* NbTiZrN3 in P3m1: MACE-MPA-0 (machine-learned potential) (remark: without LO-TO splitting) highest optical phonon frequency at Γ 498 cm^-1
* TiInScSiO7 in P1: MACE-MPA-0 (machine-learned potential) (remark: without LO-TO splitting) highest optical phonon frequency at Γ 919 cm^-1
* L12 Sn3La in Pm-3m, uniaxial strain ε = +1.5% along [001]: r2SCAN (remark: without LO-TO splitting) highest optical phonon frequency at Γ 141 cm^-1
* RbZn2BO3F2 in R32: SevenNet-l3i5 (machine-learned potential) (remark: without LO-TO splitting) highest optical phonon frequency at Γ 1228 cm^-1
* Ga3Y in Pm-3m, at 10 GPa: PBEsol (remark: without LO-TO splitting) highest optical phonon frequency at Γ 253 cm^-1
* ordered Cd0.5Hg0.5Se in P-4m2: RPBE (remark: without LO-TO splitting) highest optical phonon frequency at Γ 156 cm^-1
* wurtzite CdSe in P63mc: PBE (remark: without LO-TO splitting) highest optical phonon frequency at Γ 174 cm^-1
* Mg2Li2NP in R3m: SevenNet-0 (machine-learned potential) (remark: without LO-TO splitting) highest optical phonon frequency at Γ 498 cm^-1
* rock-salt NaBr in Fm-3m: PBE+D3 (remark: without LO-TO splitting) highest optical phonon frequency at Γ 126 cm^-1 [experimental value: NaBr (Fm-3m): highest zone-centre phonon 135 cm⁻¹ (film, far-infrared transmission)]
* ordered Mg0.5Zn0.5O in P-4m2: PBE (remark: without LO-TO splitting) highest optical phonon frequency at Γ 517 cm^-1
* L10 FeNi in P4/mmm: PBE (remark: without LO-TO splitting) highest optical phonon frequency at Γ 286 cm^-1
* hcp Pd, biaxial ε_∥ = -1%, (10-10) plane: r2SCAN (remark: without LO-TO splitting) highest optical phonon frequency at Γ 220 cm^-1
* MgZnSeTe in Pmm2: r2SCAN (remark: without LO-TO splitting) highest optical phonon frequency at Γ 287 cm^-1
* ZrS2, 2D sheet, isotropic in-plane strain of +3%: GFN1-xTB (tight binding) (remark: without LO-TO splitting) highest optical phonon frequency at Γ 334 cm^-1
* NiS3 in Pmmm: PBE (remark: without LO-TO splitting) highest optical phonon frequency at Γ 388 cm^-1
* ordered Sn0.25Ge0.75 in P-4m2, biaxial ε_∥ = +2%, (100) plane: PBE (remark: without LO-TO splitting) highest optical phonon frequency at Γ 234 cm^-1
* Pb2InN in P63/mmc: MACE-MPA-0 (machine-learned potential) (remark: without LO-TO splitting) highest optical phonon frequency at Γ 172 cm^-1
* ordered In0.5Ga0.5Te in P63mc: PET-OMat-S+D3(BJ) (machine-learned potential) (remark: without LO-TO splitting) highest optical phonon frequency at Γ 240 cm^-1
* ordered Ga0.5Al0.5 in R-3m: PBE+D4 (remark: doubtful: the k-mesh, or the interpolation on it, may be too coarse; without LO-TO splitting) highest optical phonon frequency at Γ 276 cm^-1
* Ge3C in P-4m2: PBEsol (remark: without LO-TO splitting) highest optical phonon frequency at Γ 551 cm^-1
* RuPtGeSi in Pmc21: MACE-MPA-0 (machine-learned potential) (remark: without LO-TO splitting) highest optical phonon frequency at Γ 365 cm^-1
* AlGa2PAs2 in Imm2: GFN1-xTB (tight binding) (remark: without LO-TO splitting) highest optical phonon frequency at Γ 379 cm^-1
* Sc2SeTe2 in R3m: PBE+D3(BJ) (remark: without LO-TO splitting) highest optical phonon frequency at Γ 263 cm^-1
* LuYGa2O6 in P4/mmm: SevenNet-0 (machine-learned potential) (remark: without LO-TO splitting) highest optical phonon frequency at Γ 781 cm^-1